Computed values

stannite copper cadmium germanium selenide, +0.75% biaxial strain in the (110) plane; DFT (r2SCAN); volume per atom: 23.3 Å^3/atom
NaCl-type hafnium carbide, -0.8% biaxial strain in the (001) plane; PET-OMat-S (machine-learned potential); volume per atom: 12.4 Å^3/atom
rock-salt scandium nitride in Fm-3m; DFT-PBE; volume per atom: 11.5 Å^3/atom; vs measured: volume = 10.94 Å³/atom (diffraction)
Co2PtPd in Cmmm, -2% uniaxial strain along [001]; DFT-PBE; volume per atom: 13.3 Å^3/atom
KLaSn2O6 in P4/mmm; SevenNet-l3i5 (machine-learned potential); volume per atom: 13.8 Å^3/atom
Mg2Zn5O7 in Cm; SevenNet-0 (machine-learned potential); volume per atom: 12.4 Å^3/atom
Ag5HgSbO6 in P-31c; MACE-MPA-0 (machine-learned potential); volume per atom: 15.2 Å^3/atom
SiPdGe in P4/nmm; PET-OMAD-S (machine-learned potential); volume per atom: 16.0 Å^3/atom